Calculated properties

| Crystal | Symmetry | System | Functional | Remark | Computed energy gap [eV] | experiment |
|---|---|---|---|---|---|---|
| BiGaTe2 | R3m, No. 160 | - | r2SCAN+rVV10 | without spin-orbit coupling | 0.43 | - |
| GePtS | Pca2_1, No. 29 | - | DD-r2SCANH with spin-orbit coupling | - | 1.35 | - |
| AlGaSe4Zn | I-4, No. 82 | - | an optimally tuned hybrid with spin-orbit coupling | - | 3.17 | - |
| Al2N4Sr3 | Pnna, No. 52 | - | hybrid DFT (HSE06) | - | 3.01 | - |
| Al7NiO24Y8 | P-1, No. 2 | - | r2SCAN0 | - | 3.52 | - |
| Ag3P6Si3Sn2 | I-43m, No. 217 | - | hybrid DFT (HSE06) | - | 0.51 | - |
| GaGeLa | P3m1, No. 156 | - | DFT (r2SCAN) | - | 0.00 | - |
| BiInS2 | P2_1/m, No. 11 | - | hybrid DFT (HSE06) | - | 0.17 | - |
| As2Mg4S | I-42d, No. 122 | - | hybrid DFT (HSE06) | - | 1.80 | - |
| Cl5Cs2ISn2 | Amm2, No. 38 | - | G0W0 with spin-orbit coupling | - | 2.16 | - |
| F6Mg2Sr | P-31m, No. 162 | - | hybrid DFT (HSE06) | - | 9.38 | - |
| CdGeN2 | Pna21 | - | hybrid DFT (HSE06) | - | 2.28 | - |
| Cs2HfS3 | Cmcm, No. 63 | - | hybrid DFT (HSE06) | - | 2.98 | - |
| corundum-type Mg4Ta2O9 | P-3c1 | - | evGW0 | - | 7.30 | - |
| Se4SnSr2 | Ama2, No. 40 | - | an optimally tuned hybrid with spin-orbit coupling | - | 3.38 | - |
| As4Mg | P4_12_12, No. 92 | - | G0W0 with spin-orbit coupling | - | 1.59 | - |
| N3TaZn2 | Cmc2_1, No. 36 | - | hybrid DFT (HSE06) | - | 3.45 | N3TaZn2 (alloy, P63mc): band gap 2.4 eV (film, UV-Vis absorption) |
| ordered Zr0.5Ti0.5S3 | Pm, No. 6 | - | DD-r2SCANH with spin-orbit coupling | - | 1.61 | - |
| Y15Ag16GaSe32 | P1 | - | hybrid DFT (HSE06) | - | 1.29 | - |
| GaSe3Y | Cmc2_1, No. 36 | - | G0W0 with spin-orbit coupling | - | 2.49 | - |
| Cr3FeMn2O8 | R-3m, No. 166 | - | r2SCAN+U | - | 2.14 | - |
| BiS6Sc3 | Pnma, No. 62 | - | hybrid DFT (HSE06) | - | 2.26 | - |
| FeIn3O10Ti2 | P2_1, No. 4 | - | r2SCAN+U | - | 2.59 | - |
| CaLi2O4Ti | I-42m, No. 121 | - | hybrid DFT (HSE06) | - | 6.40 | - |
| As4Ga2MgSi | I-42m, No. 121 | - | r2SCAN+rVV10 | - | 1.22 | - |
| GeTe3Zr | Pnma, No. 62 | - | hybrid DFT (HSE06) | - | 0.45 | - |
| ScIn3S6 | R-3 | - | hybrid DFT (HSE06) | - | 2.18 | - |
| Ag2GeS3SeZn | Cm, No. 8 | - | DD-r2SCANH with spin-orbit coupling | - | 1.65 | - |
| CsMnP | P4/nmm | - | r2SCAN+rVV10 | - | 0.90 | - |
| AgCdCuSnTe4 | I-4, No. 82 | start: HSE06 | GW (G0W0@HSE06) | - | 0.68 | - |
| MnO6SbSr2 | I4/m, No. 87 | - | hybrid DFT (HSE06) | - | 1.98 | - |
| Lu2Se | P6_3/mmc, No. 194 | spin-restricted | DFT (r2SCAN) | - | 0.00 | - |